Simulation summary

monoclinic Ru5Pt3 (#12) by DFT-PBEsol -> mean atomic volume 14 Å³/atom
Li2SiSe3 (Cmc21) by DFT (LDA) -> mean atomic volume 22 Å³/atom
Ni2AuInSb (P3m1) by r²SCAN+rVV10 -> mean atomic volume 17 Å³/atom
orthorhombic NiPt2AgCu4 (#25) by hybrid DFT (HSE06) -> mean atomic volume 13 Å³/atom
η-AuSn4 (#68) by CHGNet 0.3.0 (machine-learned potential) (remark: doubtful: it relaxed to a cell whose proportions differ from the given one's by over 8%) -> mean atomic volume 27 Å³/atom; vs measured: AuSn4 (Aea2): volume = 24.84 Å³/atom (diffraction)
monoclinic Ba2ZnNAs (#11) by PBEsol+D3(BJ) -> mean atomic volume 24 Å³/atom
tetragonal BaZn2InSn (#129) by r²SCAN+SOC -> mean atomic volume 25 Å³/atom
monoclinic Sn2Si7C3 (#8) by PET-OMat-S (machine-learned potential) -> mean atomic volume 17 Å³/atom